DFT-HSE06 gives Na₁₈MnV₅Cl₃₆ [P2] a calculated bandgap of 1.9 eV.

Measurements on SmPS4 (I41/acd) find a volume of 23.26 Å³/atom (diffraction). DFT-r2SCAN gives SmPS₄ [I4₁/acd] a mean atomic volume of 24 Å³/atom.

When Hg3O2Cl2 (P21/c) is measured, the density is 8.53 g/cm³ (black monoclinic). r2SCAN+rVV10 gives Hg₃O₂Cl₂ [P2₁/c] a density of 7.90 g/cm³, an energy relative to competing phases of 42 meV atom⁻¹ and a cohesive energy of 2.11 eV atom⁻¹.

r2SCAN+rVV10 gives GeMoS₂Cl₄ [P312] a formation energy of -1.1 eV atom⁻¹.

DFT-r2SCAN gives Zr₁₂SnTa₂W₂O₃₆ [C2] an elastic shear modulus of 65 GPa and an elastic modulus (E) of 167 GPa.

r2SCAN+rVV10 gives NaCu₃S₂ [I4̄2d] a density of 4.61 g/cm³, an energy relative to competing phases of 50 meV atom⁻¹ and a cohesive energy of 3.77 eV atom⁻¹.

r2SCAN+U predicts that a (311)-oriented surface of Ni₂SiO₄ spinel has a surface energy of 2.0 J/m2.

RPBE predicts that a (201)-oriented surface of CaPt₂As [Pnma] has a RPBE adsorption energy of C of 2.82 eV.

DFT-HSE06 predicts that SnGe₈ [P3̄] has a calculated min. direct gap of 0.43 eV and a calculated E_g^SOC of 0.31 eV.

r2SCAN+rVV10 predicts that a (101̄1)-oriented surface of BaYO₂ [R3̄m] has a work function φ of 2.8 eV.

r2SCAN+rVV10 gives Ta₈Nb₈InSe₆S [Pmm2] an elastic shear modulus of 61 GPa and an elastic modulus (E) of 154 GPa.

DFT-r2SCAN gives NbW₈ [I4/mmm] an elastic shear modulus of 147 GPa and an elastic modulus (E) of 378 GPa.

DFT-r2SCAN gives NaCl-type TbP a density of 6.82 g/cm³, an energy relative to competing phases of -268 meV atom⁻¹ and a N(E_F) of 0.08 per eV per atom.

r2SCAN+rVV10 gives CsInB₂N₂ [R3̄m] a mean atomic volume of 24 Å³/atom.

DFT-r2SCAN gives NaTaN₂ [R3̄m] a formation energy of -1.1 eV atom⁻¹.

DFT-HSE06 predicts that Ba₂Sr₃CaSi₂O₁₀ [Pmc2₁] has a magnetization M of 0.0 μB/atom.